First-principles data

| Compound | Symmetry | System | expt. | Theory | Remark | Highest-frequency Γ mode without LO–TO splitting [cm-1] |
|---|---|---|---|---|---|---|
| AlNiCu4 | P4/mmm | - | - | GGA-PBEsol | doubtful: it relaxed to a cell whose proportions differ from the given one's by over 8%; without LO-TO splitting | 310 |
| AgMnO₂ | C2/m, No. 12 | - | - | r²SCAN | not the ground state; without LO-TO splitting | 640 |
| h-BN | P63/mmc | - | highest zone-centre phonon 1370 cm⁻¹ (hexagonal, Lorentz oscillator parameters from literature infrared data) | r2SCAN+rVV10 | without LO-TO splitting | 1371 |
| alpha-PbO2-type H₂Mg | - | started as Pbcn | - | r²SCAN | without LO-TO splitting | 1507 |